tetragonal Co<sub>5</sub>Si<sub>3</sub>U (P4/mmm, #123), +2.25% biaxial strain in (001), no Poisson relaxation
functional: AM05
remark: doubtful: a control may not isolate what it is meant to, or may not be quite as described
net spin moment: 0.65 Bohr magnetons per atom

orthorhombic FeNiPd (Amm2, #38)
functional: PBEsol
net spin moment: 1.27 Bohr magnetons per atom

tetragonal Co<sub>3</sub>La<sub>2</sub>MnP<sub>4</sub> (P-4m2, #115), with the lattice vectors of La<sub>2</sub>MnIr<sub>3</sub>P<sub>4</sub>
functional: r2SCAN+SOC
net spin moment: 0.47 Bohr magnetons per atom

tetragonal Br<sub>4</sub>Fe (I-42m, #121)
functional: LDA
net spin moment: 0.80 Bohr magnetons per atom

trigonal S<sub>4</sub>Se<sub>2</sub>TaV<sub>2</sub> (P3m1, #156)
functional: rev-vdW-DF2
net spin moment: 0.17 Bohr magnetons per atom

C15 Fe<sub>2</sub>Zr, -1.5% (001) biaxial strain
functional: LDA
net spin moment: 0.92 Bohr magnetons per atom
expt.: Fe2Zr (Fd-3m): net moment 1.15 μB/atom (at 4.2 K, from the saturation magnetisation, on a single crystal)

tetragonal Fe<sub>5</sub>Nb<sub>4</sub>Sc (P4/mmm, #123), ε_[100] = +2.4%, uniaxial
functional: vdW-DF2
net spin moment: 0.29 Bohr magnetons per atom

LiNbO3-type FeO<sub>3</sub>Ti
functional: HSE06
net spin moment: 0.80 Bohr magnetons per atom

monoclinic Ba<sub>2</sub>O<sub>3</sub>V (C2/m, #12), with the lattice vectors of Sr<sub>2</sub>VO<sub>3</sub>
functional: r2SCAN
net spin moment: 0.00 Bohr magnetons per atom

cubic tetramanganese nitride (Mn<sub>4</sub>N) (Pm-3m, #221), ε_[111] = +1.6%, uniaxial
functional: r2SCAN
net spin moment: 2.82 Bohr magnetons per atom
expt.: unstrained Mn4N (ε, Pm-3m): saturation moment per atom 0.228 μB (77 K, magnetic measurement)

Ru6Cd5P (Immm), at 20 GPa
functional: AM05
net spin moment: 0.00 Bohr magnetons per atom

rhombohedral Mn<sub>6</sub>STe<sub>5</sub> (R3, #146), uniaxial strain ∥ [11-20]: +1.6%, transverse dimensions constant
functional: r2SCAN
net spin moment: 0.00 Bohr magnetons per atom

hexagonal GaO<sub>3</sub>V (P6<sub>3</sub>/mmc, #194)
functional: PBEsol+SOC
net spin moment: 0.40 Bohr magnetons per atom

monoclinic CoFe<sub>2</sub>Mn<sub>3</sub> (P2/m, #10)
functional: HSE06
net spin moment: 0.00 Bohr magnetons per atom

α-MnMoO4-type CrVO4 (C2/m), at 1.5 GPa
functional: PBEsol
net spin moment: 0.50 Bohr magnetons per atom

monoclinic Ga<sub>6</sub>MnZn<sub>6</sub> (C2/m, #12)
functional: TPSS
net spin moment: 0.20 Bohr magnetons per atom